Q: What does PBEsol give for Li2BiNbO6 [R-3]?
A: The single-crystal elastic constant C33 is 207.2 GPa, the single-crystal elastic constant C44 is 90.54 GPa, the polycrystalline Poisson's ratio ν (Hill average) is 0.247, the isotropic aggregate VP is 6.149 km/s, the aggregate shear-wave velocity VS is 3.564 km/s and the Debye temperature ΘD from the average sound velocity is 526.3 K.

Task: estimate the r2SCAN result for BaSn₅ [P6/mmm] (remark: doubtful).
Answer: electronic DOS in a window of about ±0.2 eV centered on the Fermi energy 0.546 states/eV per atom

Q: What does rev-vdW-DF2 give for Al₅BN₆ [P3m1]?
A: The me* is 0.37 mₑ.

Q: What does PBE give for TlGaSeTe [Fmmm]?
A: The cell length a is 6.752 Å, the cell parameter along the b axis is 11.86 Å, the lattice parameter c is 12.09 Å, the crystal density is 6.596 g/cm3 and the avg. NN distance rNN is 2.750 Å.

Task: estimate the PBE+U result for In₂CrO₅ [Cmcm].
Answer: ΔHf -1.9 eV per atom

Q: What does PBE give for HfZrO4 [Pmmn] (+1% uniaxial strain along [010])?
A: The cell length a is 3.644 Å, the cell parameter along the b axis is 3.586 Å, the lattice parameter c is 10.49 Å, the crystal density is 8.086 g/cm3, the avg. NN distance rNN is 2.076 Å and the minimum first-shell coordination distance d_min of Zr is 2.071 Å.

Task: estimate the PET-OMat-S (machine-learned potential) result for ZnGeN2 [R3m] (at 5 GPa) (remark: without LO-TO splitting).
Answer: maximum zone-center phonon frequency (no LO-TO splitting) 756 1/cm
In the lab, ZnGeN2 (Pna21) at ambient pressure shows a highest zone-centre phonon of 785.9 cm⁻¹ (single crystal, polarized micro-Raman).

Task: estimate the PBEsol result for AsMn₂SbO₆ [R3m] (under biaxial strain of -3% in the (0001) plane).
Answer: magnetization M 0.8 μ_B/atom

Q: What does LDA give for PbBiFeTiO₆ [Imm2] ((100) in-plane biaxial strain of -1.5%, no out-of-plane cell relaxation)?
A: The magnetization M is 0.5 μ_B/atom.

Q: What does TPSS give for IrPdGe₂ [Pmc2₁]?
A: The electronic DOS in a window of about ±0.2 eV centered on the Fermi energy is 0.188 states/eV per atom.

Task: estimate the LAK result for SiGeO₄ [F4̄3m].
Answer: computed VBM–CBM gap 4.8 eV

Task: estimate the PBE result for KNaGeAs₂ [Ima2].
Answer: ΔHf -0.3 eV per atom

Task: estimate the PBEsol result for Ba2ZrNbO6 [P4/mmm].
Answer: ΔHf -3.2 eV per atom

Q: What does PET-MAD-S 1.6 (machine-learned potential) give for InGaAlN₃ [P3m1]?
A: The mean atomic volume is 12 Å^3/atom.

Task: estimate the r2SCAN result for a sheet of WReSSe3 (+1.5% biaxial strain in its plane) (remark: doubtful).
Answer: E_vac − EF 4.3 eV

Task: estimate the r²SCAN0 result for CaMgNH [I4₁md] (under biaxial strain of -1.5% in the (100) plane).
Answer: computed lowest direct bandgap 3.727 eV